| Compound | Space group | System | Functional | Calculated E_gap [eV] | observed |
|---|---|---|---|---|---|
| monoclinic AlGa3SiO8 | Cm | - | HSE | 4.97 | - |
| hexagonal CsPbCO3F | P-6m2 | - | HSE | 4.74 | band gap = 4.1 eV (experimental value quoted from Tran et al. 2014) |
| tetragonal Ba2HFI2 | P-4m2 | under uniaxial strain of +1.6% in the [110] direction | DD-r²SCANH | 5.65 | - |
| delafossite AgAlO2 | R-3m | (10-10)-plane biaxial strain: -1.5% | HSE | 2.99 | unstrained AgAlO2 (3-layer polytype, R-3m): band gap = 3.2 eV (powder, diffuse reflectance) |
| rhombohedral ordered In0.2Ga0.6Al0.2N | R3m | - | HISS+SOC | 2.67 | - |
| hexagonal ScTa5 | P-62m | - | HSE | 0.00 | - |
| tetragonal Rb2SeCl4Br2 | I4/mmm | - | HSE | 2.73 | - |
| rhombohedral GdRbS2 | R-3m | - | TASK | 3.23 | GdRbS2 (R-3m): band gap = 3.86 eV (doped, band edge in photoluminescence excitation) |
| trigonal Pt3Au2 | P-3m1 | (11-20)-plane biaxial strain: +3% | HSE | 0.00 | - |
| Li2Sr2PAs | P-6m2 | on the lattice of Li2Ba2PAs | GGA-PBEsol | 0.86 | - |
| monoclinic Ra4S3O | C2/m | - | DD-PBE0 | 3.39 | - |
| orthorhombic K3Na6As2P | Immm | - | DFT-LDA | 0.49 | - |
| orthorhombic Co3Ga2Ge | Cmmm | under +1.2% shear between [100] and [001] | PBEsol+DMFT | 0.00 | - |
| orthorhombic C2N2 | Pbca | - | DFT-LDA | 4.76 | - |
| orthorhombic ordered Zn0.5Cd0.5At2 | P222_1 | 2/2 SL | DSH | 3.26 | - |
| orthorhombic YHfNO2 | I2_12_12_1 | lattice fixed to that of ScHfNO2 | WC | 2.19 | - |
| Cd3Zn5O8 | P3m1 | on the lattice of Mg3Zn5O8 | GGA-PBEsol | 0.00 | - |
| monoclinic ordered MgGe2TeS0.5Se1.5 | Cm | - | GW (G0W0@r²SCAN) | 0.58 | - |
| BSF | R3m | on the lattice of BSeF | r²SCAN+rVV10 | 4.19 | - |
| monoclinic Sc6BiSbPS3 | C2 | - | DFT-LDA | 0.00 | - |
| CaIn2O4 | Cmcm | on the lattice of CaSc2O4 | DD-PBE0+SOC | 4.26 | unstrained CaIn2O4 (orthorhombic, Pnma): band gap = 3.88 eV (powder, diffuse reflectance) |
| MgSiO3 post-perovskite | Cmcm | - | DSH | 8.66 | MgSiO3 (enstatite, Pbca): band gap = 8.8 eV (300 K, normal-incidence specular reflectance) |
| cubic PdAl | P2_13 | - | HSE12s | 0.00 | - |
| monoclinic SrPb5Te6 | C2/m | P = 1.5 GPa | GGA-PBEsol | 0.95 | - |